Simulation summary

rock salt BeTe by WC => DOS within ~0.2 eV of EF 0.296 states/eV per atom, mean Fermi velocity ⟨vF⟩ 6.862 10⁵ m/s
ZrSnO4 (space group P-3m1), -1.5% biaxial strain in the (0001) plane by PBE+D3(BJ) => a 3.198 angstrom, length of lattice vector c 9.227 angstrom, crystal density 5.567 g/cm^3, mean nearest-neighbor separation 2.104 angstrom, d_min(Sn–first shell) 2.111 angstrom, maximum first-shell bond length around tin 2.111 angstrom
BaSrMo2O6 (space group Fm-3m) by DFT-LDA (remark: doubtful: it includes the strain energy of another functional's geometry) => ΔHf -2.8 eV/atom
cubic Fe₂₁V₂P₆ (space group Fm3̄m) by DFT (PBE) => a 11.03 angstrom
MnNiF4 (space group Cmmm), -2% biaxial strain in the (001) plane by DFT (PBEsol) => volume 12 Å^3/atom
IrAuZn2Ge2 (space group R3m) by DFT (PBE) => computed bandgap 0.0 eV
hexagonal MoWSe₄ (space group P6̄m2) by DFT-LDA => volume 19 Å^3/atom
trigonal PbSiP₂ (space group P3m1), (0001) biaxial strain, ε = -1.6% by HSEsol (remark: doubtful: the step to a band edge, which was taken from another method's bands, may not hold here) => computed bandgap 0.5 eV
tetragonal FeNi (space group P4mm), (001) biaxial strain, ε = -1% by EAM (force field) => energy difference ΔE with respect to the unstrained lattice 0.959 meV/atom, average in-plane stress (tensile positive) -1.455 GPa
tetragonal ZnHg₂Te₃ (space group I4̄m2) by DFT (PBEsol) => bulk elastic modulus 44 GPa
trigonal Zn₃CdS₂Se₂ (space group P3m1) by DFT (PBE) => ΔHf -0.7 eV/atom
orthorhombic NiZrSi₂ (space group Pmn2₁), (001) biaxial strain, ε = -1% by DFT-LDA => DOS within ~0.2 eV of EF 0.296 states/eV per atom
4H-SnS2 (space group P63mc) by DFT-LDA => computed minimum direct band gap 1.229 eV; vs measured: SnS2 (P-3m1): smallest direct gap 2.88 eV (optical measurement)
V2S3Se, sheet, +4% biaxial strain in its plane by WC => net spin moment 0.3 μB per atom
CsMn2P2 (space group I4/mmm), spins alternating (001) planes by r2SCAN meta-GGA => net spin moment 0.0 μB per atom
monoclinic Ta₃WSTe₇ (space group Pm) by r2SCAN meta-GGA (remark: doubtful: it includes the strain energy of another functional's geometry) => ΔHf -0.4 eV/atom